Calculated properties

formula  space group  system  measured  functional  remark  calculated VBM–CBM gap [eV]
ZB GaAs  -  at 0.5 GPa  GaAs (cubic, F-43m) at ambient pressure: band gap 1.4 eV (298 K)  GW (G0W0 from PBE)  -  1.05
AlI  P63/mmc  -  -  PBEsol  -  0.00
zinc-blende AlSb  -  -  band gap 1.62 eV (zincblende)  GW (G0W0 from PBE)  -  1.70
Al2AsP  P-4m2  3 + 3 superlattice  -  PW91  -  1.41
AlH3  R-3c  at 20 GPa  AlH3 (R-3c) at ambient pressure: optical gap 3.72 eV (powder, UV-vis diffuse reflectance absorption edge)  GW (G0W0 from PBE)  -  4.49
cubic SrF2  -  at 20 GPa  -  HSE06+D3(BJ)  -  10.23
marcasite-type RuAs2  Pnnm  at 2 GPa  RuAs2 (Pnnm) at ambient pressure: band gap 0.8 eV (powder, 300 K, optical reflectance)  GW (G0W0 from PBEsol)  -  0.79
zircon-type LuPO4  -  at 3 GPa  LuPO4 (I41/amd) at ambient pressure: optical gap 8.6 eV (host exciton creation energy)  PBE+D3  -  6.23
MoW  P4/nmm, #129  -  -  PBEsol  -  0.00
GaAl2P3  I-4m2  -  -  GW (G0W0 from PBE)  doubtful: the k-mesh, or the interpolation on it, may be too coarse  2.24
tetragonal BaO2  I4/mmm, #139  +2.4% biaxial strain in the (001) plane, other dimensions held  -  r2SCAN  -  2.65
AlBPSb  P3m1  on the lattice of GaBPSb  -  WC  -  0.62
wurtzite ZnO  P6_3mc, #186  at 5 GPa  ZnO (P63mc) at ambient pressure: band gap 3.2 eV (bulk)  HSE06@PBE  -  2.66
GeSiC2  P-4m2  -  -  GW (G0W0 from PBEsol)  -  2.28
ZrTe  P-6m2, #187  -2.4% uniaxial strain along [0001]  -  r2SCAN  -  0.00
PbSr  P4/mmm, #123  -  -  PBEsol  -  0.00
antifluorite Li2S  Fm-3m, #225  -  -  revPBE  -  3.54
K2PdC2  P-3m1  +1% uniaxial strain along [0001]  K2PdC2 (P-3m1): optical gap 2.55 eV (at the absorption edge's inflection point, at an unstated temperature, by diffuse reflectance, on a powder)  HSE06@PBE  -  2.39
SrCl2  Pnnm, #58  -  SrCl2 (Fm-3m): band gap 7.5 eV (Cl K and L2)  GLLB-SC  -  9.84
NaAgCl2  P4/mmm  -  -  HSE06@PBE  -  2.81
YLaO3  P3m1, #156  at 3 GPa  -  LDA  -  3.99
Cs2AgBiBr6  Fm-3m  -  band gap 1.95 eV (double perovskite, single crystal, indirect)  PBE  -  1.28
InBPSb  P3m1  -  -  AM05  -  0.24
rock-salt YS  Fm-3m  +2% uniaxial strain along [110], other dimensions held  unstrained YS (Fm-3m): band gap 0 eV (a metal, no gap)  PBEsol  -  0.00
GaCl3  R-3c, #167  -  -  AM05  -  1.83
MgO  Fm-3m  -  band gap 7.8 eV (rock-salt, approximate)  HSE06@PBE  -  6.47
CdO  Fm-3m  -  optical gap 2.3 eV  SCAN  -  0.00
CaF2  Fm-3m  -  band gap 12.0 eV (298 K)  HSE06@PBE  -  9.48
hexagonal GaInO3  -  -1.6% uniaxial strain along [0001]  unstrained GaInO3 (β-Ga2O3 type, C2/m): band gap 3.3 eV (approximate)  HSE06@PBE  -  3.17
Ni2LaSi2  I4/mmm, #139  on the lattice of LaNi2P2  -  revPBE  -  0.00
zinc-blende CdTe  -  +0.5% biaxial strain in the (001) plane  unstrained CdTe (F-43m): band gap 1.44 eV (298 K)  PBEsol  -  0.61
TiZrC2  P4/mmm, #123  1 + 1 superlattice  -  PBEsol  -  0.00